DFT results

Compound	Space group	Theory	Result	experimental value
chalcopyrite cadmium germanium arsenide	-	r2SCAN+rVV10	elastic stiffness coefficient c33 83.3 GPa; elastic stiffness coefficient c44 42.4 GPa; elastic stiffness coefficient c66 39.9 GPa	C33 = 86.6 GPa (single crystal), C44 = 43.2 GPa (single crystal), C66 = 42.3 GPa (single crystal)
zircon erbium orthovanadate	-	RPBE	a-axis length 7.211 Å; unit cell dimension c 6.323 Å	a = 7.101, c = 6.274 Å (X-ray powder diffraction)
tetragonal thorium oxytelluride (ThOTe)	P4/nmm	vdW-DF3-opt2	ΔHf -2.77 eV/atom	-
chalcopyrite copper indium telluride	-	LAK	atomic volume 32.3 Å³ per atom	volume = 29.33 Å³/atom (diffraction)
tetragonal RuIn3	P42/mnm	HSE06+D3	theoretical energy gap 0.44 eV	-
monoclinic RbPb2Cl5	P21/c	vdW-DF-cx	atomic volume 27.6 Å³ per atom	-
Cu	Fm-3m	r2SCANh	elastic stiffness coefficient c33 189 GPa	-
tetragonal BaCuSeF	P4/nmm	r2SCANh	atomic volume 20.4 Å³ per atom	-